Compound & Space group & System & Method & Remark & Result & measured \\
\hline
Cu1 Ti1 & #62 & - & r2SCAN & - & near-Fermi-level density of states (DOS, window half-width ≈ 0.2 eV) 1.204 states/eV per atom & - \\
Al1 O3 Sc1 & #148 & neutral scandium vacancy (V(Sc)), relative to the pure elements, supercell of 40 atoms & WC & doubtful: it includes the strain energy of another functional's geometry & energy of formation 12.76 eV & - \\
defect stannite ZnGa2S4(101) & - & 13.9-Å-thick slab & PBE+D3(BJ) & - & EA 3.94 eV & - \\
SiS2 & - & (110) film, about 10 Å thick & LDA & - & ionization energy 6.55 eV & - \\
CdPb & R-3m & (11-20) surface, 11.8 Å film & LDA & doubtful: it includes the strain energy of another functional's geometry & surface energy 0.50 J/m² & - \\
Hf1 N2 Zr1 & #123 & - & PBEsol & without LO-TO splitting & highest Γ-point phonon frequency 523 cm-1 & - \\
wurtzite SnC & P63mc & neutral Sn vacancy, 36-atom cell, Sn-rich & PET-OMat-S (machine-learned potential) & - & energy of formation 6.11 eV & - \\
alpha-SnSe & Pnma & sheet, 2 layers & PBEsol & - & ionization energy 4.46 eV & SnSe (orthorhombic (GeS-type, Pnma)): ionisation energy = 4.92 eV ((100) face, XPS secondary cut-off) \\
N3 Nb1 Ti2(001) & #139 & 19.2-Å-thick slab & PBEsol & - & surface energy 1.55 J/m² & - \\
Ge2 Ni1 Pd1(010) & #26 & 6.0-Å-thick slab & r2SCAN & - & near-Fermi-level density of states (DOS, window half-width ≈ 0.2 eV) 0.507 states/eV per atom & - \\
Hf1 S1 Se1 & #11 & 2D sheet, 2 layers thick & rev-vdW-DF2 & - & harmonic mean of the directional hole effective masses 0.215 m₀ & - \\
SnBi & I-4m2 & (100) surface, 12.4 Å film & PET-OMAD-S (machine-learned potential) & - & surface energy 0.28 J/m² & - \\